{"compound": "IrBiTe", "space_group": "P213", "method": "r2SCAN", "remark": "without LO-TO splitting", "top optical phonon [cm⁻¹]": 183}
{"compound": "CdSnS2", "space_group": "Amm2", "method": "r²SCAN-L", "density of states within about 0.2 eV of the Fermi level [states/eV per atom]": 0.156, "mean Fermi velocity [10⁵ m/s]": 3.590}
{"compound": "BaSe3", "space_group": "Pc", "method": "r²SCANh+SOC", "remark": "doubtful: it relaxed to a cell whose proportions differ from the given one's by over 8%", "volume [Å³ per atom]": 33, "experiment": "BaSe3 (P-421m): volume = 28.15 Å³/atom (diffraction)"}
{"compound": "Mg2AuRh", "space_group": "Fm-3m", "method": "MACE-MPA-0 (machine-learned potential)", "volume [Å³ per atom]": 16}
{"compound": "LiMg3Ge8", "space_group": "R-3m", "method": "r2SCAN", "density of states within about 0.4 eV of the Fermi level [states/eV per atom]": 0.132}
{"compound": "Sc4Au3In", "space_group": "R-3m", "system": "at 3 GPa", "method": "HISS", "volume [Å³ per atom]": 20}
{"compound": "HfZr2", "space_group": "P6/mmm", "method": "HSE06", "remark": "without LO-TO splitting", "top optical phonon [cm⁻¹]": 162}
{"compound": "ScAgAl", "space_group": "Amm2", "method": "optPBE-vdW", "density of states within about 0.4 eV of the Fermi level [states/eV per atom]": 0.716}
{"compound": "MgLa", "space_group": "P4/nmm", "method": "MACE-MPA-0 (machine-learned potential)", "volume [Å³ per atom]": 31, "experiment": "MgLa (Pm-3m): volume = 31.17 Å³/atom (diffraction)"}
{"compound": "SrCaTiPtO6", "space_group": "I-4", "method": "SCAN+rVV10", "remark": "doubtful", "hole mass (harmonic mean over directions) [m_e]": 1.906}
{"compound": "CuBiZrS4", "space_group": "Imma", "system": "at 1 GPa", "method": "r2SCAN", "lattice constant a [Å]": 7.491, "lattice constant b [Å]": 7.565, "lattice constant c [Å]": 10.88, "density [g/cm³]": 5.302, "mean distance to the nearest neighbour [Å]": 2.424, "shortest distance from Zr to its first shell of neighbours [Å]": 2.557}
{"compound": "Ni2CuSn", "space_group": "P4/mmm", "method": "HSE06", "density of states within about 0.4 eV of the Fermi level [states/eV per atom]": 0.343}
{"compound": "Cs2MoF5", "space_group": "P4/mmm", "system": "+1.5% biaxial strain in the (001) plane, other dimensions held", "method": "r2SCAN", "remark": "not the ground state", "largest spin moment on one atom [μB]": 1.951, "energy relative to the unstrained cell [meV/atom]": 1.238, "mean in-plane stress, positive in tension [GPa]": 0.557}
{"compound": "Ba2SH2", "space_group": "P-3m1", "method": "SevenNet-0 (machine-learned potential)", "energy of formation [eV per atom]": -1.2}
{"compound": "Ta2WN3", "space_group": "R32", "method": "LDA", "volume [Å³ per atom]": 10}
{"compound": "VTe2", "space_group": "P-3m1", "system": "+1.2% shear strain between [1-100] and [0001]", "method": "rVV10", "mean distance to the nearest neighbour [Å]": 2.741, "shortest distance from Te to its first shell of neighbours [Å]": 2.741, "longest distance from Te to its first shell of neighbours [Å]": 2.744}
{"compound": "Cd2ZnSeTe2", "space_group": "I-4m2", "method": "HISS", "volume [Å³ per atom]": 30}
{"compound": "Mg3CdZn2S6", "space_group": "P3m1", "method": "PBEsol", "elastic Debye temperature [K]": 306.6}
{"compound": "HgBe7S5Se3", "space_group": "P3m1", "method": "r²SCAN0+SOC", "volume [Å³ per atom]": 16}
{"compound": "PdNb2S4TeSe", "space_group": "Cm", "method": "HSE06+D3(BJ)", "density of states within about 0.4 eV of the Fermi level [states/eV per atom]": 0.123, "energy of mixing from PdNb2S4Se2 and PdNb2S4Te2 in the C2/m structure [meV/atom]": -0.159}
{"compound": "VRuIr2O8", "space_group": "Immm", "method": "r2SCAN", "energy of formation [eV per atom]": -1.4}
{"compound": "Be3CdZn2S6", "space_group": "P3m1", "method": "GW (G0W0 from HSE06)", "computed band gap [eV]": 3.5}
{"compound": "LiYSe2", "space_group": "R3m", "method": "PET-OMat-S (machine-learned potential)", "lowest optical phonon at the zone centre (negative if imaginary) [cm⁻¹]": 96.40}
{"compound": "Pt5Ga", "space_group": "P2/m", "method": "HSE06", "computed band gap [eV]": 0.0}